r²SCANh run on Li₂MnN₂ in Ibam, No. 72 finished: calculated least direct gap = 1.88 eV, density = 3.18 g/cm³, energy above competing phases = 46 meV/atom
HSE06 run on AgMgInSe₃ in C222₁, No. 20 finished: calculated least direct gap = 1.69 eV, calculated band gap with spin-orbit coupling = 1.60 eV, density = 4.86 g/cm³, energy above competing phases = 6 meV/atom
HSE06 run on SrZn2As2 in Pnma finished: calculated least direct gap = 1.10 eV, calculated band gap with spin-orbit coupling = 1.02 eV
HSE06 run on SrGa4O7 in C2/c finished: calculated least direct gap = 4.36 eV, calculated band gap with spin-orbit coupling = 4.36 eV
HSE06 run on alpha-gallium germanium telluride finished: calculated least direct gap = 0.96 eV, calculated band gap with spin-orbit coupling = 0.87 eV
HSE06 run on Ba3H5I in R3m finished: calculated least direct gap = 3.02 eV
HSE06 run on Na₃PtIn₃O₈ in R3̄m, No. 166 finished: calculated least direct gap = 3.53 eV
HSE06 run on defect chalcopyrite cadmium aluminum selenide finished: calculated least direct gap = 3.14 eV [observed: band gap 3.08 eV (13 K, optical energy gap)]
HSE06 run on Mg₃TeSe₂ in Cc, No. 9 finished: calculated least direct gap = 3.26 eV
HSE06 run on rhombohedral Ba₂BiTaO₆ finished: calculated least direct gap = 3.61 eV [observed: Ba2BiTaO6 (R-3): band gap 3.2 eV (film, 40 nm, optical absorption)]
HSE06 run on KBaBiO₄ in I4mm, No. 107 finished: calculated least direct gap = 2.91 eV
HSE06 run on rhombohedral gadolinium oxyfluoride finished: calculated least direct gap = 6.38 eV
HSE06 run on CuBe₂GaTe₄ in I4̄2m, No. 121 finished: calculated least direct gap = 2.33 eV, calculated band gap with spin-orbit coupling = 1.36 eV
HSE06 run on Ag2GaAlTe4 in I-4 finished: calculated least direct gap = 1.59 eV, calculated band gap with spin-orbit coupling = 1.37 eV
HSE06 run on Li2HfTeO6 in R3 finished: calculated least direct gap = 5.55 eV, calculated band gap with spin-orbit coupling = 5.16 eV [observed: band gap 3.98 eV (powder)]
HSE06 run on silver tetracyanoborate in P4̄3m, No. 215 finished: calculated least direct gap = 6.09 eV
HSE06 run on MgCdSeS in Pmn2₁, No. 31 finished: calculated least direct gap = 2.41 eV, calculated band gap with spin-orbit coupling = 2.37 eV, density = 4.00 g/cm³, energy above competing phases = 41 meV/atom
HSE06 run on stetindite (cerium(IV) silicate) finished: calculated least direct gap = 3.23 eV
HSE06 run on TiGeO₃ in I4/m, No. 87 finished: calculated least direct gap = 3.07 eV, calculated band gap with spin-orbit coupling = 3.07 eV, density = 3.88 g/cm³, energy above competing phases = 167 meV/atom
HSE06 run on lanthanum borate in Pnma, No. 62 finished: calculated least direct gap = 6.72 eV, calculated band gap with spin-orbit coupling = 6.68 eV
HSE06 run on PbCu₂S₂ in Pnma, No. 62 finished: calculated least direct gap = 1.28 eV, calculated band gap with spin-orbit coupling = 0.90 eV
HSE06 run on arsenopyrite-type RuSbTe in P2₁/c, No. 14 finished: calculated least direct gap = 1.57 eV, calculated band gap with spin-orbit coupling = 1.43 eV [observed: band gap 0.5 eV (thermal gap, from data above 500 K, resistivity vs temperature)]
HSE06+D3 run on BiSbS3 in Pnma finished: calculated least direct gap = 1.62 eV, calculated band gap with spin-orbit coupling = 1.28 eV, density = 6.09 g/cm³, energy above competing phases = 2 meV/atom
HSE06 run on Na₄TeO₅ in P1̄, No. 2 finished: calculated least direct gap = 4.29 eV, calculated band gap with spin-orbit coupling = 4.15 eV
HSE06 run on LiGeTe₂ in P1̄, No. 2 finished: calculated least direct gap = 1.24 eV
HSE06 run on ScGaO3 in P63cm finished: calculated least direct gap = 5.11 eV
HSE06 run on La₂ZnNiO₆ in P2₁/c, No. 14 finished: calculated least direct gap = 2.53 eV, density = 7.18 g/cm³, energy above competing phases = 47 meV/atom
HSE06 run on Bi₂₄TaAs₇S₄₈ in P1, No. 1 finished: calculated least direct gap = 1.49 eV
HSE06 run on AgMgCl3 in R-3 finished: calculated least direct gap = 4.73 eV
HSE06 run on Sc₂Se₂S in C2/m, No. 12 finished: calculated least direct gap = 2.37 eV
HSE06 run on wurtz-stannite Ag₂CdGeS₄ finished: calculated least direct gap = 1.78 eV, calculated band gap with spin-orbit coupling = 1.78 eV [observed: Ag2CdGeS4 (Pna21): band gap 2.32 eV (UV/vis/NIR diffuse reflectance)]
HSE06 run on Gd₃ScO₆ in Cmc2₁, No. 36 finished: calculated least direct gap = 5.23 eV